Computed values

Calculations on WMo2Pt (P42/mmc) with EAM (force field) yield a bulk modulus B_0 of 282 GPa.
With r²SCAN, we obtain for ordered Sn₀.₂₅Si₀.₇₅ (P6̄m2) a unit-cell parameter a of 4.024 Å, a c lattice constant of 13.37 Å, a density of 3.595 g cm⁻³, an average nearest-neighbor distance of 2.421 Å, a min. Sn–1NN distance of 2.529 Å and a longest Sn bond length in the first coordination shell of 2.606 Å.
When unstrained CdO (rocksalt, Fm-3m) is measured, the highest zone-centre phonon is 262 cm⁻¹ (infrared measurements). With DFT-LDA, we obtain for wurtzite CdO (+1.5% biaxial strain parallel to (101̄0)) (remark: without LO-TO splitting) a highest Γ-point phonon frequency of 454 cm⁻¹.
With HSE, we obtain for CuSi₂ (P4/mmm) a computed VBM–CBM gap of 0.00 eV.
With r²SCAN, we obtain for Ba2LaAu (P4/mmm) a computed VBM–CBM gap of 0.00 eV.
With r²SCAN, we obtain for W2IrNi (Pmm2) (+3% uniaxial strain along [100]) a longest W bond length in the first coordination shell of 2.816 Å and a mean lateral strain ε_lat of -0.756 %.
With rVV10, we obtain for MgHg2ZnSe4 (R3m) (+2.4% uniaxial strain along [0001]) a strain energy of 2.806 meV/atom and a uniaxial tensile stress (negative in compression) of 1.345 GPa.
With GGA-PBEsol, we obtain for Ga₂InSb₃ (Pmm2) a Debye temperature from elastic constants of 228.2 K.
Calculations on CsIBr2 (R-3m) with AM05 yield a C13 of 4.82 GPa, a C33 of 21.41 GPa, a C44 of 4.24 GPa, a Poisson's ratio (Hill) of 0.301, a polycrystalline P-wave velocity of 2.030 km s⁻¹ and a polycrystalline shear wave velocity of 1.082 km s⁻¹.
Calculations on ordered In₀.₈Ga₀.₂As (Imm2) (under uniaxial strain of -1% in the [100] direction) with GGA-PBEsol yield a cell volume per atom of 26.9 Å³/atom.
With DFT-LDA, we obtain for AuSr₂P (R3̄m) (remark: doubtful: it includes the strain energy of another functional's geometry) a total energy with respect to the Fm3̄m structure of 88.84 meV/atom.
With GGA-PBEsol, we obtain for GaCuPdBa (R3m) a density of electronic states g(E) within roughly 0.2 eV on either side of the Fermi level of 0.636 states/eV per atom, an average v_F of 5.000 10⁵ m/s, a polycrystalline shear modulus in the Voigt-Reuss-Hill approximation of 21.45 GPa, a Hill Young's modulus E_H of 57.22 GPa, a C11 of 117.0 GPa and a C12 of 53.36 GPa.
Calculations on ordered TaTe₁.₂₅Se₀.₇₅ (Cm) with HSE06+D3(BJ) yield a density of electronic states g(E) within roughly 0.4 eV on either side of the Fermi level of 0.432 states/eV per atom.
Calculations on BeSe (P4₂/mnm) with SCAN yield a cell volume per atom of 17.9 Å³/atom.
Calculations on TaAlPb₂O₆ (Pmm2) with GGA-PBEsol (remark: without LO-TO splitting) yield a highest Γ-point phonon frequency of 736 cm⁻¹.
With SevenNet-l3i5 (machine-learned potential), we obtain for ZrY₃O (Pm3̄m) a polycrystalline P-wave velocity of 4.720 km s⁻¹, a polycrystalline shear wave velocity of 2.227 km s⁻¹ and a Debye temperature from elastic constants of 265.4 K.